Calculated properties

| crystal | space group | case | functional | remark | result | observed |
|---|---|---|---|---|---|---|
| SrCuP (strontium copper phosphide) | P6₃/mmc, hexagonal | - | HSE | without LO-TO splitting | highest optical phonon frequency at Γ 259 cm^-1 | - |
| SrBe₂P₂ (strontium beryllium phosphide) | I4/mmm, tetragonal | - | GGA-PBEsol | doubtful | total (electronic + ionic) dielectric constant 26.2 | - |
| CdHg₂ZnTe₄ (cadmium mercury zinc telluride) | Pm, monoclinic | - | HISS | - | computed band gap 1.14 eV | - |
| potassium metatantalate | Pm3̄m, cubic | +2.4% shear strain between [001] and [110] | HSEsol | without LO-TO splitting | highest optical phonon frequency at Γ 559 cm^-1 | unstrained KTaO3 (Pm-3m): highest zone-centre phonon 543 cm⁻¹ (powder, 300 K, infrared reflectivity) |
| PdPtBr₆ (palladium platinum bromide) | R3̄, rhombohedral | on the lattice of NiPtBr6 | r²SCAN | doubtful: a missing or small moment may come from starting with too little spin, or none | electronic DOS in a window of about ±0.2 eV centered on the Fermi energy 0.764 states/eV per atom | - |
| C₃GeSn | R3̄m, rhombohedral | - | r2SCAN+rVV10 | - | average volume per atom 12.5 Å3/atom | - |
| C₂HfN₂Ti₃ | Cmmm, orthorhombic | - | MACE-MPA-0 (machine-learned potential) | - | average volume per atom 10.4 Å3/atom | - |
| GeSn3Te3Se | Amm2 | - | r²SCAN | - | ΔH_f -0.23 eV per atom | - |
| SnMn₂S₆ (tin manganese sulfide) | P3̄m1, trigonal | - | r2SCAN+rVV10 | - | magnetic moment 0.67 μ_B/atom | - |
| BCZr₂ | P4mm, tetragonal | - | HSE | doubtful: it includes the strain energy of another functional's geometry | ΔH_f -0.69 eV per atom | - |
| Cd2STe | P3m1 | - | r²SCAN | - | lowest Γ-point phonon frequency excluding acoustic modes (imaginary reported as negative) 33.07 cm^-1; isotropic average of the lattice thermal conductivity tensor at room temperature 4.760 W/mK; κ_L perpendicular to c at room temperature 5.011 W/mK; phonon thermal conductivity along the c-axis at room temperature 4.256 W/mK; lattice thermal conductivity (κ_xx + κ_yy + κ_zz)/3 at room temperature with one isotope per element 4.840 W/mK | - |
| KCd₂GaSe₄ (potassium cadmium gallium selenide) | I4̄, tetragonal | - | r²SCAN | - | ΔH_f -0.80 eV per atom | - |